Q: What does WC give for GST124 (GeSb2Te4) (space group R-3m) (+0.5% isotropic strain within the (0001) plane)?
A: The volume is 30 Å³ per atom.

Q: What does DFT-PBEsol give for pre-perovskite PbTiO3 (space group I4/m) (-1% biaxial strain in the (110) plane)?
A: The volume is 14 Å³ per atom.
In experiments on unstrained PbTiO3 (I4/m), the volume is 14.65 Å³/atom (293 K, diffraction).

Q: What does DFT-PBEsol give for Mg3HgSTe3 (space group Pmm2) (uniaxially strained by +0.5% along [100])?
A: The volume is 31 Å³ per atom.

Q: What does WC give for SrCu2B2O6 (space group I4/mcm) (remark: not the ground state)?
A: The volume is 12 Å³ per atom.
Experiment gives it a volume of 12.25 Å³/atom (diffraction).

Task: estimate the PBE+D3 result for AgInSTe (space group I2_12_12_1) (uniaxially strained by -2.25% along [010]).
Answer: volume 29 Å³ per atom

Task: estimate the SevenNet-l3i5 (machine-learned potential) result for Fe3Co (space group Cmmm).
Answer: volume 11 Å³ per atom

Task: estimate the PBE+U result for K2NaCr3F12 (space group R-3m).
Answer: volume 16 Å³ per atom

Q: What does DFT-PBE give for InGaAlAs3 (space group P3m1)?
A: The volume is 26 Å³ per atom.

Task: estimate the GFN1-xTB (tight binding) result for Pb5STe4 (space group I4/mmm).
Answer: volume 29 Å³ per atom

Q: What does PET-OMat-S (machine-learned potential) give for B2NSb (space group P3m1)?
A: The volume is 12 Å³ per atom.

Q: What does DFT-PBEsol give for B11 TiAg (space group P4/nmm)?
A: The volume is 17 Å³ per atom.
Measurements on TiAg (P4/mmm) find a volume of 17.17 Å³/atom (diffraction).

Q: What does PW91 give for cubic MoC (space group Fm-3m)?
A: The volume is 10 Å³ per atom.

Q: What does DFT-PBE give for HoCo4B (space group P6/mmm)?
A: The volume is 12 Å³ per atom.

Q: What does DFT-PBEsol give for TaC (space group F-43m)?
A: The volume is 14 Å³ per atom.
Experimentally, TaC (Fm-3m) has a volume of 11.04 Å³/atom (diffraction).

Q: What does PET-OMat-S (machine-learned potential) give for La2InAl2Sb (space group Imm2) (-2% isotropic strain within the (001) plane)?
A: The volume is 27 Å³ per atom.

Task: estimate the DFT (LDA) result for TiReS3Se (space group P3m1).
Answer: volume 18 Å³ per atom

Task: estimate the DFT-PBE result for Sm11Fe4In9 (space group Cmmm).
Answer: volume 25 Å³ per atom

Task: estimate the DFT-PBEsol result for lanthanum aluminate (LaAlO3) (space group R-3).
Answer: volume 12 Å³ per atom
Experiment gives LaAlO3 (Pm-3m) a volume of 11.08 Å³/atom (diffraction).

Q: What does PBE+D3(BJ) give for Nb3VSe4Te4 (space group P3m1)?
A: The volume is 22 Å³ per atom.

Q: What does MACE-MPA-0 (machine-learned potential) give for WMoO6 (space group Imma) (at 2 GPa)?
A: The volume is 14 Å³ per atom.

Q: What does DFT (LDA) give for InAl2P3 (space group P3m1)?
A: The volume is 22 Å³ per atom.

Task: estimate the DFT-PBE result for SiGe (space group P3m1).
Answer: volume 22 Å³ per atom

Task: estimate the EAM (force field) result for ordered W0.5Mo0.5 (space group Cmme) (at 12 gigapascals).
Answer: volume 15 Å³ per atom

Task: estimate the MACE-MPA-0 (machine-learned potential) result for Al4P2AsSb (space group Cm).
Answer: volume 23 Å³ per atom

Q: What does MACE-MPA-0 (machine-learned potential) give for copper aluminum oxide (CuAlO2) (space group P3m1)?
A: The volume is 12 Å³ per atom.
When CuAlO2 (R-3m) is measured, the volume is 10.04 Å³/atom (diffraction).

Task: estimate the DFT (LDA) result for orthorhombic germanium monosulfide (space group Pnma).
Answer: volume 19 Å³ per atom
Experiment gives it a volume of 20.48 Å³/atom (diffraction).

Task: estimate the PET-MAD-S 1.6 (machine-learned potential) result for ordered HgS0.5Se0.5 (space group P3m1).
Answer: volume 28 Å³ per atom

Task: estimate the Stillinger-Weber (force field) result for Zn3Se2S (space group Imm2).
Answer: volume 22 Å³ per atom

Task: estimate the vdW-DF-cx result for MoVS4 (space group P-6m2) (at 1.5 gigapascals).
Answer: volume 17 Å³ per atom

Task: estimate the DFT-PBEsol result for Cu2MnTiTe4 (space group I-42m) (at 4 gigapascals).
Answer: volume 25 Å³ per atom

Q: What does PET-OMat-S (machine-learned potential) give for Mn3Fe3Sn2N2 (space group P-4m2) (+0.8% isotropic strain within the (100) plane)?
A: The volume is 12 Å³ per atom.

Task: estimate the SevenNet-l3i5 (machine-learned potential) result for HfGeSi4N8 (space group Pm) (+2.4% isotropic strain within the (001) plane).
Answer: volume 12 Å³ per atom